[r2SCAN] Ti₃Cu₄Al₂ in P-3m1: maximum local spin magnetic moment μ_spin within a sphere = 0.72 μB
[r2SCAN] WCr₃B₄ in Imm2: maximum local spin magnetic moment μ_spin within a sphere = 1.21 μB
[r2SCAN+U] VOF in P2₁/c: maximum local spin magnetic moment μ_spin within a sphere = 1.56 μB, energy difference E_non-AM − E_AM between the most stable non-altermagnetic and altermagnetic orders = -1.5 meV per magnetic atom
[r2SCAN+U+rVV10] CuSeO₃ in C2/m: maximum local spin magnetic moment μ_spin within a sphere = 0.68 μB, average spin splitting in the highest 1 eV of occupied states = 0.237 eV, mean spin splitting ⟨ΔE_s⟩ of the empty bands (lowest 1 eV) = 0.055 eV, energy difference E_non-AM − E_AM between the most stable non-altermagnetic and altermagnetic orders = 0.5 meV per magnetic atom; vs experiment: CuSeO3 (monoclinic, P21/c): ordered moment = 0.46 μB (for Cu, 1.5 K, neutron diffraction)
[r2SCAN] MgFeP in P4/nmm: maximum local spin magnetic moment μ_spin within a sphere = 2.81 μB
[r2SCAN] Sr₃O₂(AsO₄) in Cmc2₁: maximum local spin magnetic moment μ_spin within a sphere = 0.46 μB, energy difference E_non-AM − E_AM between the most stable non-altermagnetic and altermagnetic orders = -4.0 meV per magnetic atom
[r2SCAN] MnZn₂ in P-62m: maximum local spin magnetic moment μ_spin within a sphere = 3.77 μB
[r2SCAN+U+rVV10] Mn2Sb3O5I3 in P-1: maximum local spin magnetic moment μ_spin within a sphere = 4.20 μB
[r2SCAN+U+rVV10] Rb₃Mn₂GeCl₉ in P-3m1: maximum local spin magnetic moment μ_spin within a sphere = 4.44 μB
[r2SCAN] Ti8CuSn2 in C2/m: maximum local spin magnetic moment μ_spin within a sphere = 0.84 μB
[r2SCAN] Co₄NiGa₅ in P4/mmm: maximum local spin magnetic moment μ_spin within a sphere = 0.88 μB
[r2SCAN+U] BiMo₂F₁₁ in Ibam: maximum local spin magnetic moment μ_spin within a sphere = 1.15 μB, energy difference E_non-AM − E_AM between the most stable non-altermagnetic and altermagnetic orders = -6.7 meV per magnetic atom
[r2SCAN] FeRu4Ga3 in I4/mmm: maximum local spin magnetic moment μ_spin within a sphere = 2.99 μB
[r2SCAN+U] NaFe(SO₄)F·2H₂O in P2₁/m: maximum local spin magnetic moment μ_spin within a sphere = 3.44 μB, average spin splitting in the highest 1 eV of occupied states = 0.001 eV, mean spin splitting ⟨ΔE_s⟩ of the empty bands (lowest 1 eV) = 0.004 eV, energy difference E_non-AM − E_AM between the most stable non-altermagnetic and altermagnetic orders = 0.0 meV per magnetic atom
[r2SCAN+rVV10] C₈H₁₂MnN₁₀O₂ in Cc: maximum local spin magnetic moment μ_spin within a sphere = 4.20 μB, average spin splitting in the highest 1 eV of occupied states = 0.005 eV, mean spin splitting ⟨ΔE_s⟩ of the empty bands (lowest 1 eV) = 0.011 eV, energy difference E_non-AM − E_AM between the most stable non-altermagnetic and altermagnetic orders = 0.5 meV per magnetic atom
[r2SCAN+U] La₂MnO₅ in P2₁/c: maximum local spin magnetic moment μ_spin within a sphere = 2.52 μB, average spin splitting in the highest 1 eV of occupied states = 0.021 eV, mean spin splitting ⟨ΔE_s⟩ of the empty bands (lowest 1 eV) = 0.009 eV
[r2SCAN] PuPt₂In₇ in I4/mmm: maximum local spin magnetic moment μ_spin within a sphere = 5.27 μB
[r2SCAN+U] Rb₃CdNi₂F₉ in P-3m1: maximum local spin magnetic moment μ_spin within a sphere = 1.75 μB
[r2SCAN] Co₂N in P-31m: maximum local spin magnetic moment μ_spin within a sphere = 0.98 μB
[r2SCAN] Sr₃IrO₆ in P2₁/c: maximum local spin magnetic moment μ_spin within a sphere = 1.19 μB, average spin splitting in the highest 1 eV of occupied states = 0.021 eV, mean spin splitting ⟨ΔE_s⟩ of the empty bands (lowest 1 eV) = 0.016 eV, energy difference E_non-AM − E_AM between the most stable non-altermagnetic and altermagnetic orders = 0.3 meV per magnetic atom
[r2SCAN+U] Ni₂InGeO₆ in P1: maximum local spin magnetic moment μ_spin within a sphere = 1.63 μB
[r2SCAN] Nb2FeIr5 in Amm2: maximum local spin magnetic moment μ_spin within a sphere = 2.83 μB
[r2SCAN] AgZn₂WO₆ in C2/m: maximum local spin magnetic moment μ_spin within a sphere = 0.42 μB
[r2SCAN] Ti3Nb2 in I4/mmm: maximum local spin magnetic moment μ_spin within a sphere = 0.96 μB
[r2SCAN] TiFePt₆ in P4/mmm: maximum local spin magnetic moment μ_spin within a sphere = 3.64 μB
[r2SCAN+U] MgCrSF5 in P-1: maximum local spin magnetic moment μ_spin within a sphere = 2.41 μB
[r2SCAN] Hf₂CoSi₂ in P4/mbm: maximum local spin magnetic moment μ_spin within a sphere = 0.77 μB
[r2SCAN] Mn5Rh6Sn in Immm: maximum local spin magnetic moment μ_spin within a sphere = 3.95 μB
[r2SCAN+rVV10] Rb3Ti3Te11 in P21/c: maximum local spin magnetic moment μ_spin within a sphere = 0.37 μB, energy difference E_non-AM − E_AM between the most stable non-altermagnetic and altermagnetic orders = -2.7 meV per magnetic atom
[r2SCAN] Ta₂VRh₅ in Pbam: maximum local spin magnetic moment μ_spin within a sphere = 1.39 μB, energy difference E_non-AM − E_AM between the most stable non-altermagnetic and altermagnetic orders = -22 meV per magnetic atom
[r2SCAN+U] BiMnF₅ in C2/c: maximum local spin magnetic moment μ_spin within a sphere = 4.27 μB, average spin splitting in the highest 1 eV of occupied states = 0.009 eV, mean spin splitting ⟨ΔE_s⟩ of the empty bands (lowest 1 eV) = 0.043 eV, energy difference E_non-AM − E_AM between the most stable non-altermagnetic and altermagnetic orders = -0.1 meV per magnetic atom
[r2SCAN+U+rVV10] ScCrBr₆ in P-31c: maximum local spin magnetic moment μ_spin within a sphere = 2.91 μB